formula & symmetry & system & expt. & theory & remark & result \\
\hline
titanium vanadium telluride (TiVTe4) & - & isolated sheet & - & HSE06 hybrid DFT & - & magnetic moment 0.29 μB/atom \\
trigonal GeSi3 & No. 156 & (10-10) in-plane biaxial strain of -1% & - & DFT-LDA & - & energy relative to the unstrained cell 2.930 meV/atom; mean in-plane stress, positive in tension -2.231 GPa \\
CrAs & P63/mmc & - & CrAs (MnP type, Pnma): ordered moment 1.7 μB (for Cr, double helical order) & r2SCAN meta-GGA & - & density of states within about 0.2 eV of the Fermi level 0.407 states/eV per atom; mean Fermi velocity 4.040 10⁵ m/s; spin polarisation near the Fermi level 87.67 %; largest spin moment on one atom 3.251 μB \\
CdMgSeTe & P4/mmm & on the lattice of HgMgSeTe & - & r2SCAN meta-GGA & - & density of states within about 0.2 eV of the Fermi level 0.101 states/eV per atom \\
antiperovskite Fe3NiN & - & ε_[110] = +1.5%, uniaxial & unstrained Fe3NiN (Pm-3m): saturation moment per atom 1.43 μB (powder) & revTPSS & - & magnetic moment 1.62 μB/atom \\
tetragonal lead gallium vanadium oxide (Pb2GaVO6) & No. 123 & - & - & PET-OMat-S (machine-learned potential) & - & bulk modulus 152 GPa \\
orthorhombic titanium vanadium oxide (TiV3O8) & No. 71 & - & - & PW91 & - & density of states within about 0.4 eV of the Fermi level 0.514 states/eV per atom; spin polarisation near the Fermi level 80.83 %; largest spin moment on one atom 0.987 μB \\
BaSnPb2O6 & P4/mmm & - & - & DFT (PBE) & doubtful: it includes the strain energy of another functional's geometry & formation energy -1.09 eV/atom \\
rhombohedral Mg2AsCl & No. 160 & (0001) in-plane biaxial strain of +1.5% & - & PBE+D3 & - & energy relative to the unstrained cell 3.043 meV/atom; mean in-plane stress, positive in tension 1.082 GPa \\
monoclinic GeSi3O8 & No. 10 & ε_biax = +2% in the (001) plane, all other strains zero & - & DFT (PBEsol) & - & hole mass (harmonic mean over directions) 1.311 m_e \\
La2TiScO6 & R-3 & - & - & DFT (PBEsol) & - & largest spin moment on one atom 0.839 μB \\
WC-type NbN & - & - & - & optB88-vdW & - & density of states within about 0.2 eV of the Fermi level 0.117 states/eV per atom \\